According to PBEsol, SnCd3Sc2O8 in Cm ([001] axis strained uniaxially by +2%) has a calculated smallest valence-to-conduction band gap at the same k-point of 1.186 eV.
At the PET-OMat-S (machine-learned potential) level, Al3LaC3 in P6_3/mmc (at p = 9 GPa) shows an atomic volume of 12.8 Å³/atom.
According to PBE, MgZn4O5 in R3m has a calculated smallest valence-to-conduction band gap at the same k-point of 0.963 eV. When Zn0.8Mg0.2O (alloy, Fm-3m) is measured, the smallest direct gap is 4.73 eV (film, abstract says band gap).
At the PBE level, Cu2Au in I4/mmm ([110] axis strained uniaxially by +0.5%) shows a density of electronic states g(E) within roughly 0.2 eV on either side of the Fermi level of 0.303 states/eV per atom, a Fermi velocity averaged over the Fermi surface of 10.42 10⁵ m/s, a strain energy per atom of 0.124 meV/atom and a tension-positive uniaxial stress of 0.469 GPa.
According to GW (G0W0 from PBE), TiSiC2 in P3m1 (at p = 12 GPa) has a calculated bandgap of 1.58 eV.
At the PBEsol level, In3GaSbBi3 in Pmm2 ([100] axis strained uniaxially by +1%) shows a length of lattice vector a of 4.865 Å, a b-axis lattice constant of 4.808 Å, a unit-cell parameter c of 9.538 Å, a crystal density of 8.656 g/cm3, an average nearest-neighbor distance of 3.056 Å and a shortest Bi nearest-neighbour distance of 3.057 Å.
According to rSCAN, Al4NiRu in R-3m (under biaxial strain of +3% in the (10-10) plane) has a density of electronic states g(E) within roughly 0.2 eV on either side of the Fermi level of 0.512 states/eV per atom.
According to PBE, SnTiS4 in P2/m (at p = 4 GPa) has a density of electronic states g(E) within roughly 0.2 eV on either side of the Fermi level of 0.162 states/eV per atom.
At the PBE level, Ti2HfC3 in C2/m shows a density of electronic states g(E) within roughly 0.4 eV on either side of the Fermi level of 0.161 states/eV per atom.
According to PBE, Ti2SrPbO6 in P4mm (remark: without LO-TO splitting) has a highest phonon wavenumber at q = 0 (without LO–TO splitting) of 773 cm-1.
At the rVV10 level, ZrNbS2Te2 in P-6m2 shows an E_f of -0.82 eV per atom.
At the PBE level, Ni5PdGeSi5 in Pmm2 (remark: doubtful: it includes the strain energy of another functional's geometry) shows an E_f of -0.39 eV per atom.
At the PBEsol level, MgS in P6_3mc (under biaxial strain of +1.5% in the (0001) plane) shows a hole conductivity effective mass (directional harmonic mean) of 0.675 m_0, a strain energy per atom of 3.073 meV/atom and a mean in-plane stress (negative in compression) of 1.450 GPa.
At the HSEsol level, wurtzite CuCl in P63mc shows a calculated smallest valence-to-conduction band gap at the same k-point of 2.261 eV. Experimentally, CuCl (zincblende, F-43m) has a band gap of 3.4 eV.
According to MACE-MPA-0 (machine-learned potential), Nb2Ti2ZrHfN6 in P3m1 has an atomic volume of 10.8 Å³/atom.
At the PBE level, Sn2Si3C5 in Cm (-2.4% uniaxial strain along [010]) shows a length of lattice vector a of 10.89 Å, a b-axis lattice constant of 3.206 Å, a unit-cell parameter c of 8.121 Å, a crystal density of 5.100 g/cm3, an average nearest-neighbor distance of 1.947 Å and a shortest C nearest-neighbour distance of 1.874 Å.
At the LDA level, Al3PAs2 in P3m1 (sheared by +1.5% between the [11-20] and [0001] axes) shows a calculated bandgap of 1.20 eV.
According to r²SCAN, CrSb in F-43m (at p = 10 GPa) (remark: doubtful: it includes the strain energy of another functional's geometry) has an enthalpy with the P63/mmc phase taken as zero of 860.8 meV/atom.
At the PBEsol level, Ga2Al2PSb3 in Amm2 (at p = 1.5 GPa) shows a length of lattice vector a of 4.188 Å, a b-axis lattice constant of 8.380 Å, a unit-cell parameter c of 11.84 Å, a crystal density of 4.713 g/cm3, an average nearest-neighbor distance of 2.503 Å and a shortest P nearest-neighbour distance of 2.409 Å.
At the mBJ level, TlCsCl3 in Fm-3m (+2% axial strain along [111] at fixed cross-section) shows a calculated bandgap of 1.57 eV. In the lab, unstrained TlCsCl3 (perovskite) shows an optical gap of 2.5 eV (approximate value).
According to PBE+D3(BJ), AgScCl4 in P2/m has an E_f of -1.61 eV per atom.
According to SevenNet-0 (machine-learned potential), ordered W0.625Mo0.375 in P2 has an atomic volume of 16.2 Å³/atom.
At the PBEsol level, Bi3Sb in Pm shows an atomic volume of 33.5 Å³/atom.
According to r²SCAN, Pb4SSeTe2 in Pmm2 (under biaxial strain of +1.6% in the (010) plane) has a calculated bandgap of 0.76 eV.